Calculated properties

| formula | space group | system | functional | remark | result | experiment |
|---|---|---|---|---|---|---|
| InGaN<sub>2</sub> | P3m1, No. 156 | biaxially strained by +0.5% in the (10-10) plane | r2SCAN | - | calculated band gap E<sub>g</sub> 0.5 eV | In0.5Ga0.5N (alloy, wurtzite, P63mc): band gap = 1.75 eV (film, 295 K, optical absorption) |
| 4H-ZnS | P6<sub>3</sub>mc, No. 186 | biaxially strained by -0.8% in the (0001) plane | PBEsol | without LO-TO splitting | highest-frequency Γ mode without LO–TO splitting 342 1/cm | unstrained ZnS (F-43m): highest zone-centre phonon = 277 cm⁻¹ (Raman scattering at room temperature) |
| Fe3PtPdNi | Amm2 | - | PBE | - | magnetization M 1.7 μ_B/atom | - |
| MoTiLi2O6 | R3, No. 146 | ε_biax = +3% in the (11-20) plane | PBEsol | doubtful | directional harmonic mean hole mass ⟨1/m<sub>h</sub>*⟩⁻¹ 2.215 m0 | - |
| Rh3Cu4Al5 | Cmm2 | - | PBEsol | - | calculated density 7.148 g/cm^3; mean nearest-neighbour distance 2.418 Å; lattice parameter a 4.609 Å; cell length b 8.198 Å; c 8.581 Å; avg. 1NN shell distance (Rh site) 2.802 Å | - |
| HfWO<sub>5</sub> | I4mm, No. 107 | - | PBE | - | average volume per atom 19 Å3/atom | - |
| TiCO<sub>4</sub> | Cmmm, No. 65 | - | PBE | - | calculated band gap E<sub>g</sub> 0.0 eV | - |
| orthorhombic PtSi | Pnma | at 1.5 GPa | PET-OMAD-S (machine-learned potential) | - | average volume per atom 15 Å3/atom | PtSi (Pnma) at ambient pressure: volume = 14.95 Å³/atom (diffraction) |